First-principles data

compound & symmetry & theory & V/N [Å3/atom] & experiment \\
\hline
indium gallium aluminum nitride In$_2$GaAlN$_4$ & Cm & PET-OMat-S (machine-learned potential) & 13 & - \\
B20 RuGe & P2$_{1}$3 & MACE-MPA-0 (machine-learned potential) & 15 & - \\
Ti4N4SO & Cm & MACE-MPA-0 (machine-learned potential) & 18 & - \\
MoWGe$_{2}$Si$_{2}$ & Cmmm & GGA-PBE & 15 & - \\
HfS$_{2}$ & C2/m & PET-MAD-S 1.6+D3(BJ) (machine-learned potential) & 22 & - \\
Al$_{3}$GaAs$_{4}$ & Cm & DFT-LDA & 22 & - \\
Cs3SbAsI9 & P3m1 & PET-OMat-S (machine-learned potential) & 48 & - \\
Na$_{2}$SeO$_{4}$ & Fddd & r²SCAN & 14 & volume 13.94 Å³/atom (diffraction) \\
GaSb3SeTe5 & Pm & GGA-PBE & 32 & - \\
NiPt$_{2}$ & P$\bar{3}$m1 & SevenNet-l3i5 (machine-learned potential) & 14 & - \\
stishovite (SiO2) & P42/mnm & SevenNet-0 (machine-learned potential) & 8 & volume 7.77 Å³/atom (300 K, diffraction) \\
In$_{2}$TeSe & P4/mmm & r²SCAN & 28 & - \\